formula & symmetry & system & functional & remark & result & experimental value \\
\hline
Ti5WRu4 & P4/mmm & - & PET-OMat-S (machine-learned potential) & - & V/N 14.9 Å³/atom & - \\
C$_{10}$H$_{14}$FeN$_4$O$_{12}$ & P-1 & at 2 GPa & r2SCAN+rVV10 & doubtful: two programs disagree under rVV10 & largest on-site spin moment 3.628 Bohr magnetons & - \\
Rb$_2$LiNF$_6$ & Fm-3m & - & HSE06 & doubtful & directional harmonic mean hole mass ⟨1/m$_h$*⟩⁻¹ 3.045 m0 & - \\
ordered HgSnS$_{0.5}$Te$_{1.5}$ & Pmmm & - & PBEsol & - & D(E) averaged from about 0.2 eV below to about 0.2 eV above E$_F$ 0.366 states/eV per atom & - \\
CoNi$_2$Ga & P4/mmm & -1% biaxial strain in the (001) plane & TM & - & V/N 11.1 Å³/atom & - \\
ordered Cu$_2$Zn$_{0.5}$Cd$_{0.5}$SiS$_2$Se$_2$ & P1 & +0.5% uniaxial strain along [010] & PBEsol & - & V/N 19.7 Å³/atom & - \\
TiVO$_4$ & Pmc2$_1$ & - & SevenNet-0 (machine-learned potential) & - & lowest Γ-point phonon frequency excluding acoustic modes (imaginary reported as negative) 27.30 cm^-1 & - \\
SrYKSe3 & Cmcm & - & PET-OMAD-S (machine-learned potential) & doubtful: the cell's symmetry or starting geometry may have kept it from a lower structure & formation energy from the elements -1.59 eV per atom & - \\
Mg2RuIn & P63/mmc & - & PET-OMAD-S (machine-learned potential) & - & shear modulus (VRH average) 29.45 GPa; isotropic Young's modulus in the Voigt–Reuss–Hill (VRH) scheme 79.00 GPa; c$_{11}$ 146.8 GPa; c$_{12}$ 100.6 GPa; c$_{13}$ 41.69 GPa; c$_{33}$ 113.2 GPa & - \\
SrCdF4 & I41/a & - & SevenNet-l3i5 (machine-learned potential) & - & c$_{11}$ 95.71 GPa; c$_{12}$ 40.96 GPa; c$_{13}$ 21.28 GPa; c$_{33}$ 72.89 GPa; c$_{44}$ 13.44 GPa & - \\
BaNbF6 & Fm-3m & on the lattice of SrNbF6 & WC & doubtful: the average over energy may be far from the value at the Fermi level itself, and can even change the other way & D(E) averaged from about 0.2 eV below to about 0.2 eV above E$_F$ 1.623 states/eV per atom & - \\
PtFe$_4$Ni$_3$ & C2 & +3% uniaxial strain along [100] & PET-OMat-S (machine-learned potential) & - & energy difference ΔE with respect to the unstrained lattice 6.524 meV per atom; uniaxial normal stress (compression negative) 5.458 GPa & - \\
HfSiC$_2$ & R3m & +0.75% uniaxial strain along [0001] & HSE06 & - & calculated band gap 1.39 eV & - \\
alpha-CF$_4$ & C2/c & - & PET-OMAD-S+D3(BJ) (machine-learned potential) & - & V/N 14.8 Å³/atom & volume = 13.32 Å³/atom (diffraction) \\
Na$_2$BaSiSe$_4$ & I-42m & - & PET-OMat-S (machine-learned potential) & without LO-TO splitting & highest optical phonon frequency at Γ 390 cm^-1 & - \\
La$_4$Al$_2$O & I4/mmm & +2.4% shear strain between [110] and [001] & HISS & - & D(E) averaged from about 0.2 eV below to about 0.2 eV above E$_F$ 0.462 states/eV per atom; energy difference ΔE with respect to the unstrained lattice 1.074 meV per atom; σ$_{shear}$ 0.476 GPa & - \\